ZnNiLaGe2 [I-4m2, #119] / rSCAN (remark: doubtful: it includes the strain energy of another functional's geometry) / energy of formation -0.64 eV/atom
ordered HgS0.8Se0.2 [Cm, #8] / SevenNet-0 (machine-learned potential) / energy of formation -0.14 eV/atom
GaScZnSe2STe [P1, #1] / GGA-PBEsol / energy of formation -0.81 eV/atom
Ga3B2NP4 [R3m] / r²SCAN / energy of formation -0.25 eV/atom
WMoSc4N8 [F222, #22] / GGA-PBEsol / energy of formation -1.19 eV/atom
Sr3BPO3 [P63/mmc, #194] / DFT-LDA (remark: doubtful: it includes the strain energy of another functional's geometry) / energy of formation -2.56 eV/atom
YLa2F3Br6 [C2/m, #12] / rVV10 / energy of formation -2.89 eV/atom
AlCuNi2 [I4/mmm, #139] / r²SCAN+rVV10 / energy of formation -0.38 eV/atom; vs measured: AlCuNi2 (alloy, Pm-3m): formation enthalpy -155.6 kJ/mol (high-temperature direct reaction calorimetry)
Sn2CdPbSe4 [Pmmm, #47] / optB88-vdW / energy of formation -0.52 eV/atom
LaSrPSe [R3m, #160] / GGA-PBEsol / energy of formation -1.76 eV/atom
WPt3 [P63/mmc] / r²SCAN / energy of formation -0.22 eV/atom
ordered Ca0.2Sr0.8 [R-3m, #166] / GGA-PBEsol / energy of formation 0.01 eV/atom